Calculated properties

PET-OMat-S (machine-learned potential) gives Cd4Pb2S3Se3 (P3m1) a volume of 31.1 Å³/atom.
PBE+D3(BJ) gives hexagonal ordered ReS0.5Se1.5 (No. 187) (in the W2SSe3 lattice) a mean distance to the nearest neighbour of 2.488 Å and a mean distance from the Re site to its 6 nearest neighbours of 2.505 Å.
HSE06 hybrid DFT gives a freestanding sheet of InS (uniaxially strained in-plane by -1.6%, normal to a shortest lattice vector) an ionization energy of 6.92 eV.
DFT (PBE) gives trigonal Au2InSb3 (No. 156) a volume of 31.8 Å³/atom.
PBE+D3(BJ) predicts that 1T-PtSe2 (P-3m1) (+1.5% biaxial strain in the (0001) plane) has a volume of 20.0 Å³/atom. Measurements on unstrained PtSe2 (P-3m1) find a volume of 20.18 Å³/atom (diffraction).
DFT-LDA gives tetragonal TiZrPb2O6 (No. 107) a volume of 13.0 Å³/atom.
DFT (PBE) predicts that orthorhombic Pt2Ir (No. 71) (+2% (001) biaxial strain) has a longest distance from Ir to its first shell of neighbours of 2.855 Å and a strain normal to the (001) plane of -1.627 %.
DFT (PBEsol) gives tetragonal ordered Sn0.2Si0.3Ge0.5 (No. 119) (-1.2% (001) biaxial strain) a strain normal to the (001) plane of 0.967 %.
r2SCAN meta-GGA predicts that monoclinic Zn2CdMgO4 (No. 6) (sheared by +4.5% between the [100] and [010] axes) has a hole mass (harmonic mean over directions) of 0.714 m_e, an energy relative to the unstrained cell of 2.472 meV/atom and a shear stress of 1.386 GPa.
rev-vdW-DF2 gives monoclinic Sn3CdO4 (No. 8) (remark: doubtful) a hole mass (harmonic mean over directions) of 1.514 m_e.
MACE-MPA-0 (machine-learned potential) predicts that rhombohedral PbSi5N8 (No. 166) has a bulk modulus of 222 GPa.
HSE06 hybrid DFT gives half-Heusler BiCoHf a theoretical smallest direct gap of 1.980 eV.
PET-OMAD-S (machine-learned potential) gives NbC (P63/mmc) a volume of 12.9 Å³/atom. In experiments on NbC (Fm-3m), the volume is 11.16 Å³/atom (diffraction).
r2SCAN meta-GGA gives hexagonal Tl2CO3 (No. 193) a hole mass (harmonic mean over directions) of 0.404 m_e.
rev-vdW-DF2 predicts that orthorhombic VIn2PO8 (No. 38) (+3.6% (001) biaxial strain) (remark: doubtful) has a hole mass (harmonic mean over directions) of 1.653 m_e.
DFT (PBEsol) predicts that Li2TaNbSe6 (R3) has a volume of 21.4 Å³/atom.